According to DFT (LDA), CoAuAg4Sn6 [P-3m1, #164] has a density of states within about 0.4 eV of the Fermi level of 0.473 states/eV per atom.
According to DFT (LDA), Pb5Si4C3 [Pm] (at 2 GPa) has a density of states within about 0.4 eV of the Fermi level of 0.262 states/eV per atom.
According to DFT-PBEsol, Sr2VNbO6 [C2/m, #12] (ferromagnetic (001) sheets with alternating magnetization) has a density of states within about 0.4 eV of the Fermi level of 0.266 states/eV per atom and a largest spin moment on one atom of 1.087 μB.
At the HSE06+D3(BJ) level, 4Hb-TaS2 ((0001)-plane biaxial strain: +0.5%) shows a density of states within about 0.4 eV of the Fermi level of 0.415 states/eV per atom.
At the N12 level, Sc6Ni3Zn3BC2 [C2/m, #12] shows a density of states within about 0.4 eV of the Fermi level of 0.769 states/eV per atom.
At the DFT (r2SCAN) level, Mg3WCu12 [P4/mmm, #123] shows a density of states within about 0.4 eV of the Fermi level of 0.496 states/eV per atom.
At the DFT (r2SCAN) level, Hf5Ga3 [P63/mcm, #193] (biaxially strained by +1.6% in the (0001) plane, cell otherwise fixed) shows a density of states within about 0.4 eV of the Fermi level of 0.681 states/eV per atom, an energy relative to the unstrained cell of 10.02 meV/atom and a mean in-plane stress, positive in tension of 5.099 GPa.
At the BEEF-vdW level, Ti5Ir6Cu [Immm] shows a density of states within about 0.4 eV of the Fermi level of 0.750 states/eV per atom.
According to DFT (r2SCAN), Zn2SbTi3O8 [R-3m, #166] ((10-10)-plane biaxial strain: +2%) has a density of states within about 0.4 eV of the Fermi level of 0.362 states/eV per atom, an energy relative to the unstrained cell of 7.381 meV/atom and a mean in-plane stress, positive in tension of 4.812 GPa.
According to DFT (r2SCAN), FePd8Cu2 [C2/m, #12] (biaxially strained by +2% in the (001) plane, cell otherwise fixed) has a density of states within about 0.4 eV of the Fermi level of 0.832 states/eV per atom, a spin polarisation near the Fermi level of -30.77 %, a largest spin moment on one atom of 3.659 μB, an energy relative to the unstrained cell of 13.29 meV/atom and a mean in-plane stress, positive in tension of 7.105 GPa.
According to DFT-PBEsol, KCrF6 [R-3] (spins up-up-down) has a density of states within about 0.4 eV of the Fermi level of 0.519 states/eV per atom, a spin polarisation near the Fermi level of 32.44 %, a largest spin moment on one atom of 0.813 μB and an energy relative to the parallel start of 19.23 meV per Cr atom.
According to PBEsol+SOC, USb2 [P4/nmm, #129] has a density of states within about 0.4 eV of the Fermi level of 1.642 states/eV per atom, a largest spin moment on one atom of 1.410 μB and a largest orbital moment on one atom, in size of 2.439 μB. In the lab, it shows an ordered moment of 1.9 μB (for U, at a low temperature, by neutron diffraction, on a single crystal).
According to rev-vdW-DF2, Os3O6Br5Cl [Fmm2, #42] (+2% uniaxial strain parallel to [100]) has a density of states within about 0.4 eV of the Fermi level of 0.691 states/eV per atom, an energy relative to the unstrained cell of 2.921 meV/atom and a uniaxial stress, positive in tension of 2.355 GPa.
According to r²SCAN+D3(BJ), ZnGeAs2 [Ama2, #40] has a density of states within about 0.4 eV of the Fermi level of 0.086 states/eV per atom.
At the DFT (LDA) level, NbSe2 [P63/mmc, #194] shows a density of states within about 0.4 eV of the Fermi level of 0.621 states/eV per atom.
At the r²SCAN+rVV10 level, Ge3Bi2S6 [R3m] (at 0.5 GPa) shows a density of states within about 0.4 eV of the Fermi level of 0.183 states/eV per atom.